At the r2SCAN+rVV10 level, rhombohedral CsInSe2 (space group R-3m, rhombohedral) (spin-unpolarized) shows a formation energy from the elements of -1.04 eV atom⁻¹.
According to r2SCAN, HfTa9O25 (space group P-1) has a formation energy from the elements of -3.06 eV atom⁻¹.
At the r2SCAN level, monoclinic Cu2Al2SeS3 (space group C2, monoclinic) shows a formation energy from the elements of -0.92 eV atom⁻¹.
At the HSE06 level, Cu2AlO2(BO3) ludwigite shows a formation energy from the elements of -1.89 eV atom⁻¹.
According to r2SCAN+rVV10, cubic Sr3BiI3 (space group Pm-3m, cubic) has a formation energy from the elements of -1.70 eV atom⁻¹.
At the r2SCAN level, RhCu3H (space group R3m) shows a formation energy from the elements of 0.00 eV atom⁻¹.
According to r2SCAN+rVV10, monoclinic RbVN2 (space group C2/c, monoclinic) has a formation energy from the elements of -0.96 eV atom⁻¹.
According to PBEsol, LaNiRu (space group Imma) has a formation energy from the elements of -0.24 eV atom⁻¹.
At the r2SCAN level, rhombohedral Tl8Ge5O14 (space group R-3c, rhombohedral) shows a formation energy from the elements of -1.41 eV atom⁻¹.
According to r2SCAN, brannerite-type magnesium metavanadate has a formation energy from the elements of -2.66 eV atom⁻¹. In the lab, MgV2O6 (C2/m) shows a formation enthalpy of -2.534 eV/atom (298 K, Kubaschewski's thermochemical tables).
According to PBEsol, monoclinic Al2O3 (alumina) (space group C2/c, monoclinic) has a formation energy from the elements of -3.05 eV atom⁻¹. Measurements on Al2O3 (phase not stated) find a formation enthalpy of -1676 kJ/mol (298.15 K).
At the r2SCAN level, CsNi12CuZn9As2 (space group P4/mmm) shows a formation energy from the elements of -0.26 eV atom⁻¹.
At the r2SCAN+rVV10 level, orthorhombic Cs4TiSiAs4 (space group I222, orthorhombic) shows a formation energy from the elements of -0.73 eV atom⁻¹.
At the r2SCAN level, tetragonal Ti6ReO14 (space group P-421m, tetragonal) shows a formation energy from the elements of -3.05 eV atom⁻¹.
According to r2SCAN, hexagonal Ti3C (space group P-6m2, hexagonal) (spin-unpolarized) has a formation energy from the elements of -0.51 eV atom⁻¹.
According to r2SCAN, monoclinic PtTi11O24 (space group Cm, monoclinic) has a formation energy from the elements of -3.07 eV atom⁻¹.